Computed values

Within TASK, AsGaO3 (space group P4mm) is found to have a calculated band gap of 1.55 eV. Hg2Cd3S5 (space group R3m) was studied in HSE06 hybrid DFT, where its calculated band gap equals 1.25 eV. CsNa2As (space group Fm-3m) was studied in PBEsol+D3, where its elastic constant C44 equals 0.83 GPa and its Poisson's ratio (Hill average) equals 0.404. Within LC-ωPBE, ZnAs2Te (space group R3m) (biaxial ε∥ = -0.5%, (0001) plane) is found to have a calculated smallest direct gap of 4.744 eV. Within r2SCAN meta-GGA, Y4Co2Sn5 (space group C2/m) (biaxial ε∥ = -1%, (010) plane) is found to have a volume of 22.9 Å³ per atom. Within rev-vdW-DF2, CrMoP2 (space group P-6m2) (ordering with P-6m2 symmetry, 6% of pairs unlike) (remark: doubtful: it includes the strain energy of another functional's geometry) is found to have a formation energy of -0.57 eV per atom. Co4Zn3Sn (space group I4/mmm) was studied in r2SCAN meta-GGA, where its volume equals 12.2 Å³ per atom. C4H20B4Cl2N2O6 (space group P-1) (at a pressure of 1 GPa) was studied in r²SCAN+rVV10, where its calculated smallest direct gap equals 4.332 eV. Ta3Co4Ge4 (space group Immm) was studied in DFT-LDA, where its calculated band gap equals 0.00 eV. Within rSCAN, Ba4PbO5 (space group I4/m) (remark: doubtful) is found to have a mean electron effective mass of 0.60 electron masses. Within r2SCAN meta-GGA, Ti2TaNbO8 (space group Pnc2) (at a pressure of 12 GPa) is found to have a net magnetic moment of 0.16 μB per atom. Within DFT (PBEsol), V3Ge (space group Pm-3n) (cell parameters taken from V3Sn) (remark: without LO-TO splitting) is found to have a highest zone-center phonon frequency of 211 cm⁻¹. Within BEEF-vdW, Li3AsSe4 (space group P-43m) (remark: doubtful: the gap is so narrow that the bands may be crossed or inverted) is found to have a calculated smallest direct gap of 0.155 eV. BeMg6Te7 (space group R3) was studied in DFT (PBEsol), where its mean electron effective mass equals 0.16 electron masses. Within DFT-LDA, FePd4Au (space group Pmmm) (90° spin-spiral state) is found to have a largest spin moment on one atom of 3.054 μB and an energy relative to the parallel start of 55.77 meV per Fe atom. Within r2SCAN meta-GGA, Sr4Zr3O10 (space group I4/mmm) is found to have a lattice constant a of 4.145 Å, a lattice constant c of 29.27 Å, a density of 5.177 g/cm³ and a mean distance to the nearest neighbour of 2.211 Å. Within DFT (PBEsol), SrScAgTe3 (space group Cmcm) is found to have a shear modulus (Hill average) of 20.41 GPa, a Young's modulus (Hill average) of 53.08 GPa, a Poisson's ratio (Hill average) of 0.300, a longitudinal speed of sound in a polycrystal of 3.396 km/s and a transverse speed of sound in a polycrystal of 1.814 km/s. Within DFT-LDA, W2VSnS8 (space group Imm2) is found to have a density of states within about 0.4 eV of the Fermi level of 0.321 states/eV per atom, a spin polarisation near the Fermi level of 11.31 % and a largest spin moment on one atom of 0.728 μB. Sr3SiO (space group Imma) was studied in rVV10 (remark: doubtful: the gap is so narrow that the bands may be crossed or inverted), where its calculated band gap equals 0.10 eV. Experimentally, Sr3SiO (Pnma) has a band gap of 0.84 eV (powder, diffuse reflectance). ZrGaAl2 (space group P4/mmm) was studied in HSE06 hybrid DFT, where its formation energy equals -0.52 eV per atom. Zn2CrS4 (space group P1) was studied in r²SCAN+rVV10 (remark: not the ground state), where its largest spin moment on one atom equals 2.331 μB. Within DFT (PBEsol), Mo3Pt2 (space group P63/mmc) is found to have a lattice constant a of 3.863 Å, a lattice constant c of 13.71 Å, a density of 12.71 g/cm³ and a mean distance to the nearest neighbour of 2.593 Å. Within r2SCAN meta-GGA, Pd5Ag2As (space group I4/mmm) (biaxial ε∥ = -2.25%, (110) plane) is found to have a density of states within about 0.2 eV of the Fermi level of 0.458 states/eV per atom, an energy relative to the unstrained cell of 2.985 meV/atom and a mean in-plane stress, positive in tension of -1.184 GPa. C2H2N2O (space group Pnma) (at a pressure of 2 GPa) was studied in HSE06+D3 (remark: doubtful: two programs disagree under rVV10), where its lattice constant b equals 4.887 Å. In experiments on C2H2N2O (Pnma), a = 8.519, b = 5.427, c = 7.235 Å (single crystal, 293 K, single-crystal X-ray diffraction, on the paper's own axes).